DFT results

β-bismuth tetratitanate; HSE06; calculated band gap 3.57 eV; vs observed: Bi2Ti4O11 (monoclinic, C2/c): optical gap = 3.24 eV (powder, UV-Vis diffuse reflectance)
Hf3RuZn2 (space group P4/mmm); HSE06 (remark: doubtful: it includes the strain energy of another functional's geometry); energy of formation -0.44 eV/atom
Ba3Al3Ge2SbO14 (space group P321), on the lattice of Ba3Ga3Ge2SbO14; HSE06; calculated band gap 5.28 eV
SnPbTi2O6 (space group P4mm); MACE-MPA-0+D3(BJ) (machine-learned potential); energy of formation -2.51 eV/atom
ordered AgCl0.75Br0.25 (space group Pm-3m, cubic); AM05; mean electronic relative permittivity 5.511; long-wavelength refractive index (mean over directions) 2.348; birefringence (extraordinary less ordinary index) 0.000
HgPbCl6 (space group R-3, rhombohedral); r²SCAN+D3(BJ); volume 26.0 Å³/atom
TiS (space group P63/mmc); vdW-DF3-opt1 (remark: without LO-TO splitting); top optical phonon 356 cm-1
W3Te5Se (space group Cm), on the lattice of W3Te5S; r²SCAN+rVV10; calculated smallest direct gap 1.280 eV
PdPtGe (space group F-43m, cubic); HSE06; density of states within about 0.2 eV of the Fermi level 0.386 states/eV per atom; mean Fermi velocity 7.631 10⁵ m/s
SnZrI6 (space group R-3, rhombohedral); HSE06 (remark: without LO-TO splitting); top optical phonon 161 cm-1
Cs2NaSbSe4 (space group I-42m); HSE06; calculated smallest direct gap 2.715 eV
TiCoGe (space group P-62m, hexagonal), +3.6% biaxial strain in the (0001) plane; r2SCAN (remark: doubtful); lowest optical phonon at the zone centre (negative if imaginary) 84.13 cm⁻¹
Sn2Si2CGe3 (space group Pmm2, orthorhombic); PET-OMat-S (machine-learned potential); bulk modulus 69 GPa
Li2MgPbSe4 (space group I-4, tetragonal); r²SCAN+rVV10 (remark: doubtful); mean electron mass 0.51 m_e
Sc2CuIn (space group P4/mmm); HSE06; density of states within about 0.2 eV of the Fermi level 0.470 states/eV per atom; mean Fermi velocity 4.949 10⁵ m/s
nickel diselenide (space group P-3m1, trigonal), +2.4% biaxial strain in the (0001) plane; r²SCAN+D3(BJ); density of states within about 0.2 eV of the Fermi level 0.454 states/eV per atom; mean Fermi velocity 4.909 10⁵ m/s; energy relative to the unstrained cell 12.19 meV/atom; mean in-plane stress, positive in tension 4.378 GPa
B3Al2P4As (space group R3m, rhombohedral); vdW-DF3-opt1 (remark: doubtful: it includes the strain energy of another functional's geometry); energy of formation -0.18 eV/atom
TaPt2Se4STe (space group Cm, monoclinic); r²SCAN+D3(BJ); mean distance from Se to its 3 nearest neighbours 2.562 Å; mean distance from S to its 3 nearest neighbours 2.466 Å
In4PTe3 (space group Pm-3m, cubic); r2SCAN (remark: doubtful: the cell and its end members may not have kept one structure); energy of mixing from InTe and InP in the Fm-3m structure 87.85 meV/atom
MgScIrSn (space group F-43m, cubic); MACE-MPA-0 (machine-learned potential); lowest optical phonon at the zone centre (negative if imaginary) 88.23 cm⁻¹
ordered HgSe0.5Te0.5 (space group I-42d, tetragonal); revTPSS (remark: doubtful: it includes the strain energy of another functional's geometry); energy of formation -0.12 eV/atom
MgRh2In (space group Fm-3m); HISS; volume 15.3 Å³/atom
calcium metagermanate perovskite (space group Pnma, orthorhombic), -1.5% biaxial strain in the (100) plane; r2SCAN; volume 10.2 Å³/atom; vs observed: unstrained CaGeO3 (Pnma): volume = 10.32 Å³/atom (diffraction)
VPd7 (space group I4/mmm, tetragonal), +2% uniaxial strain along [110], other dimensions held; MEAM (force field); lowest optical phonon at the zone centre (negative if imaginary) 94.44 cm⁻¹
MoZnAl2 (space group I4/mmm, tetragonal); PBEsol; resistivity times mean free path, ρλ (along c) 54.37 10⁻¹⁶ Ω m²; Poisson's ratio (Hill average) 0.209; longitudinal speed of sound in a polycrystal 6.971 km/s; transverse speed of sound in a polycrystal 4.228 km/s; elastic Debye temperature 570.3 K
ordered CuS0.5Te0.5 (space group P-4m2, tetragonal), +1.6% biaxial strain in the (100) plane; r²SCAN-L; density of states within about 0.2 eV of the Fermi level 0.689 states/eV per atom; mean Fermi velocity 4.293 10⁵ m/s; energy relative to the unstrained cell 1.909 meV/atom; mean in-plane stress, positive in tension 1.283 GPa
ordered SrS0.5Te0.5 (space group P4/mmm, tetragonal); vdW-DF3-opt1; calculated band gap 1.78 eV
ScIn2AlN4 (space group I-4); LDA; energy of formation -0.96 eV/atom
NbAu2 (space group P6/mmm); LAK; calculated band gap 0.00 eV
PdWP2 (space group P63/mmc, hexagonal); PET-OMat-S (machine-learned potential); volume 15.4 Å³/atom
Hf4N (space group Cmmm, orthorhombic), on the lattice of Ti4N; r2SCAN; mean distance to the nearest neighbour 2.086 Å; mean distance from the Hf site to its first shell of neighbours 2.100 Å
KGdTe2 (space group R-3m, rhombohedral); LDA; net moment 1.75 μB/atom